DFT results

Calculations on CoIrGeSi [#31] with MACE-MPA-0 (machine-learned potential) (remark: doubtful: it relaxed to a cell whose proportions differ from the given one's by over 8%) yield a min. optical phonon freq. at Γ (imag. as negative) of 85.86 cm⁻¹.
With SevenNet-0 (machine-learned potential), we obtain for Ga5AlNSb5 [#8] a min. optical phonon freq. at Γ (imag. as negative) of -124.7 cm⁻¹.
Calculations on In5Sn [#155] with DFT (PBEsol) yield a min. optical phonon freq. at Γ (imag. as negative) of 31.06 cm⁻¹.
With MACE-MPA-0 (machine-learned potential), we obtain for Lu2Si2O7 [#227] a min. optical phonon freq. at Γ (imag. as negative) of 33.11 cm⁻¹.
Calculations on β-GaS (+1% biaxial strain in the (0001) plane) with MACE-MPA-0+D3(BJ) (machine-learned potential) yield a min. optical phonon freq. at Γ (imag. as negative) of 24.63 cm⁻¹.
With RPBE, we obtain for SbAlP2 [#115] a min. optical phonon freq. at Γ (imag. as negative) of 83.93 cm⁻¹.
Calculations on MgAl3 [#65] (+3% biaxial strain in the (001) plane) with MEAM (force field) yield a min. optical phonon freq. at Γ (imag. as negative) of 118.0 cm⁻¹.
With GFN1-xTB (tight binding), we obtain for NbWS4 [#187] (+1% biaxial strain in the (0001) plane) a min. optical phonon freq. at Γ (imag. as negative) of 14.12 cm⁻¹.
With PET-OMat-S (machine-learned potential), we obtain for W2HfSi6 [#12] a min. optical phonon freq. at Γ (imag. as negative) of 113.4 cm⁻¹.
Calculations on zinc-blende GaAs [#216] (+1.6% uniaxial strain along [110]) with DFT (PBE) yield a min. optical phonon freq. at Γ (imag. as negative) of 244.9 cm⁻¹.
Calculations on In3GaSe3S [P3m1] with PET-OMat-S+D3(BJ) (machine-learned potential) yield a min. optical phonon freq. at Γ (imag. as negative) of 18.64 cm⁻¹.
Calculations on InGaN2 [P3m1] (+1.2% uniaxial strain along [0001]) with DFT (PBEsol) yield a min. optical phonon freq. at Γ (imag. as negative) of 105.7 cm⁻¹.
With r2SCAN meta-GGA, we obtain for ordered Si0.5Ge0.25Sn0.25 [#115] (-2% uniaxial strain along [001]) a min. optical phonon freq. at Γ (imag. as negative) of 82.08 cm⁻¹.
With MACE-MPA-0 (machine-learned potential), we obtain for MoPtMn2 [#216] a min. optical phonon freq. at Γ (imag. as negative) of 111.0 cm⁻¹.
Calculations on MgSi3 [P-6m2] with DFT (PBE) yield a min. optical phonon freq. at Γ (imag. as negative) of 102.9 cm⁻¹.
Calculations on SrSO3 [#11] with SevenNet-0 (machine-learned potential) yield a min. optical phonon freq. at Γ (imag. as negative) of 82.17 cm⁻¹.
With r²SCAN+D3(BJ), we obtain for trigonal Te [P3121] a min. optical phonon freq. at Γ (imag. as negative) of 89.48 cm⁻¹.
With GFN1-xTB (tight binding), we obtain for Ga2AlP2As [#156] a min. optical phonon freq. at Γ (imag. as negative) of 56.77 cm⁻¹.
Calculations on YAlO3 [#167] (-1.5% biaxial strain in the (0001) plane) with DFT (PBE) yield a min. optical phonon freq. at Γ (imag. as negative) of -52.11 cm⁻¹, a mean electronic dielectric constant ε_∞ of 4.234, a long-wavelength index of refraction (isotropic average) of 2.058 and a birefringence (n_e − n_o) of -0.038. When unstrained YAlO3 (Pnma) is measured, the size of the birefringence is 0.017 (single crystal, at 589 nm). When unstrained YAlO3 (orthorhombic distorted perovskite (Pbnm), Pnma) is measured, the electronic permittivity is 3.625 (single crystal, along b, 300 K, spectroscopic ellipsometry). When unstrained YAlO3 (perovskite) is measured, the refractive index is 1.94 (emission peak 347 nm).
With PET-OMat-S (machine-learned potential), we obtain for cubic CdSe [#216] (+1.5% biaxial strain in the (111) plane, other dimensions held) a min. optical phonon freq. at Γ (imag. as negative) of 145.7 cm⁻¹.
With DFT-LDA, we obtain for WO3 [#221] (+1.6% biaxial strain in the (110) plane, other dimensions held) (remark: doubtful) a min. optical phonon freq. at Γ (imag. as negative) of -369.9 cm⁻¹.
Calculations on TiSi [#65] (-2% uniaxial strain along [100]) with DFT-LDA yield a min. optical phonon freq. at Γ (imag. as negative) of 120.1 cm⁻¹.
Calculations on AuGaSe2 [#156] with MACE-MPA-0 (machine-learned potential) yield a min. optical phonon freq. at Γ (imag. as negative) of 26.67 cm⁻¹.
With DFT (PBEsol), we obtain for InCl [Cmcm] (+1.2% uniaxial strain along [010]) a min. optical phonon freq. at Γ (imag. as negative) of 25.30 cm⁻¹.